DFT results

HSE06@PBE gives a free-standing 2D crystal of Mo1 S1 Se1 a calculated band gap E_g of 2.26 eV.
r2SCAN predicts that Ge4 Ru3 Si1 (P3m1, no. 156) (-2.25% biaxial strain in the (0001) plane, other dimensions held) has a calculated band gap E_g of 0.00 eV.
LDA gives Fe2P-type Pt2Ge (P-62m) (+2.25% uniaxial strain along [1-100]) a calculated band gap E_g of 0.00 eV.
PBEsol predicts that Cu4 Si4 Sr1 Zr1 (P4mm, no. 99) has a calculated band gap E_g of 0.00 eV.
r2SCAN gives fluorite-type cobalt disilicide (-0.75% biaxial strain in the (001) plane) a calculated band gap E_g of 0.00 eV.
r2SCAN+D3(BJ)-ATM predicts that As8 Ge3 Sn3 (R-3m, no. 166) has a calculated band gap E_g of 0.00 eV.
LDA predicts that a sheet of BN (-2.4% uniaxial strain along a shortest lattice vector) has a calculated band gap E_g of 4.60 eV.
PBE gives Mo2 Nb1 Ta1 W2 (Amm2, no. 38) (-2% uniaxial strain along [010]) a calculated band gap E_g of 0.00 eV.
vdW-DF-cx predicts that Br1 Cs2 F1 (R-3m, no. 166) (on the lattice of Cs2FCl) has a calculated band gap E_g of 4.93 eV.
PBE gives Sc5Al2N7 (R-3m) (+4.5% uniaxial strain along [11-20]) a calculated band gap E_g of 0.26 eV.
PBE+D3(BJ) predicts that γ-tellurium dioxide (+0.8% uniaxial strain along [100]) has a calculated band gap E_g of 2.78 eV. As measured, unstrained TeO2 (P41212) has a band gap of 3.58 eV (powder, 295 K, diffuse reflectance).
PBEsol predicts that bismuth (P4/nmm, no. 129) (at 4.5 GPa) has a calculated band gap E_g of 0.00 eV. Measurements on Bi (phase not stated) find a band gap of 0.8 eV (monolayer, planar honeycomb bonded to SiC(0001), topologically nontrivial gap).